Calculated properties

At the LDA level, Mg1 O3 Zn2 in P3m1, No. 156 (+1.5% (10-10) biaxial strain, out-of-plane dimension fixed) shows a harmonic mean of the directional hole effective masses of 0.762 mₑ.
At the LDA level, C1 N4 Ti5 in R-3m, No. 166 shows a density ρ of 5.533 g/cc, an average nearest-neighbour interatomic distance of 2.093 Å, a lattice constant a of 2.967 Å, a unit cell dimension c of 36.30 Å and an average distance from the Ti site to its 6 nearest neighbors of 2.097 Å.
At the LDA level, Ge2 Mg1 O4 Sn1 in P4mm, No. 99 (at 1.5 gigapascals) shows a mean atomic volume of 13.9 A^3/atom.
At the r2SCAN level, Al1 Bi2 O6 Ti1 in P4/mmm, No. 123 (remark: doubtful: it includes the strain energy of another functional's geometry) shows a formation energy of -2.20 eV atom⁻¹.
At the PBEsol level, Sr2HfZrO6 in P4/mmm (at 5 GPa) shows a CBM effective mass of 0.47 mₑ.
According to MACE-MPA-0 (machine-learned potential), F4 Mn1 Ni1 in Cmmm, No. 65 has a mean atomic volume of 12.8 A^3/atom.
According to PBEsol, ordered Ge0.125Si0.875 in R3, No. 146 has a mean atomic volume of 18.3 A^3/atom.
At the r2SCAN level, an isolated sheet of Se2 Sn1 (fixed SnS2 cell) shows an electron affinity χ of 4.96 eV.
At the PBE level, Al3 Cu1 In2 O8 in Cm, No. 8 shows a lattice constant a of 17.10 Å, a b of 3.269 Å, a unit cell dimension c of 5.744 Å, a density ρ of 5.220 g/cc, an average nearest-neighbour interatomic distance of 1.902 Å and an interaxial angle β in the conventional cell of 95.60 deg.
At the GFN1-xTB (tight binding) level, ordered Sn0.2Si0.8C in P3m1, No. 156 (uniaxial [0001] strain of -1%) shows a total energy per atom referenced to zero strain of 1.446 meV atom⁻¹ and an axial stress under uniaxial loading (tensile positive) of -4.002 GPa.
According to PBEsol, Pt in Fm-3m has a bulk modulus of 290 GPa. In the lab, it shows a bulk modulus of 278 GPa (compressibility).
At the HSE06@PBE level, cubic CsPbBr3 in Pm-3m, No. 221 shows a theoretical lowest direct bandgap of 2.118 eV.
According to LDA, BN in Fmm2 (at 3 GPa) (remark: without LO-TO splitting) has a highest phonon wavenumber at q = 0 (without LO–TO splitting) of 1409 cm-1. In experiments on BN (hexagonal, AA' stacking, P63/mmc) at ambient pressure, the highest zone-centre phonon is 1367 cm⁻¹ (infrared spectroscopy).
According to r2SCAN, Al1 P1 in F-43m, No. 216 (fixed AlAs cell) (remark: without LO-TO splitting) has a highest phonon wavenumber at q = 0 (without LO–TO splitting) of 385 cm-1. Experiment gives unstrained Al1 P1 (F-43m) a zone-centre TO phonon of 54.6 meV (300 K).
According to MACE-MPA-0 (machine-learned potential), CuAlCr2Te6 in R3 has a lowest zone-center optical phonon frequency (negative if imaginary) of 45.18 cm-1.
At the PBE+D3(BJ) level, S2 W1 in P63/mmc, No. 194 ((0001) in-plane biaxial strain of +1.2%) shows a mean atomic volume of 17.8 A^3/atom. Experiment gives unstrained S2 W1 (P63/mmc) a volume of 17.68 Å³/atom (diffraction).
According to r2SCAN+D3(BJ), Ge11Si in P3m1 has a formation energy of 0.01 eV atom⁻¹.
At the MACE-MPA-0 (machine-learned potential) level, MnPtNi2 in Pmmm shows a mean atomic volume of 12.9 A^3/atom.
At the PBE+D3(BJ) level, ordered W0.75Mo0.25Se2 in Pmm2, No. 25 shows a lattice constant a of 3.279 Å, a b of 12.77 Å, a unit cell dimension c of 5.680 Å, a density ρ of 8.930 g/cc, an average nearest-neighbour interatomic distance of 2.532 Å and a shortest W–neighbor distance in the first coordination shell of 2.528 Å.
At the PBE level, maldonite (Au2Bi) shows a mean atomic volume of 22.0 A^3/atom. When it is measured, the volume is 20.87 Å³/atom (diffraction).
At the MACE-MPA-0 (machine-learned potential) level, L10 NiFe in P4/mmm, No. 123 (input structure in space group P4/mmm) shows a mean atomic volume of 11.4 A^3/atom. Measurements on it find a volume of 11.49 Å³/atom (diffraction).
At the mBJ level, Al2 Hf1 O6 Pb1 in I-42m, No. 121 shows a CBM effective mass of 1.12 mₑ.
According to PBE, wurtzite AlSb (remark: without LO-TO splitting) has a highest phonon wavenumber at q = 0 (without LO–TO splitting) of 311 cm-1. In the lab, AlSb (F-43m) shows a highest zone-centre phonon of 319 cm⁻¹ (infrared reststrahlen reflectivity).
According to r2SCAN, TiVC2 in R-3m has a DOS within ~0.2 eV of EF of 0.409 states/eV per atom and a ⟨vF⟩ of 4.261 10⁵ m/s.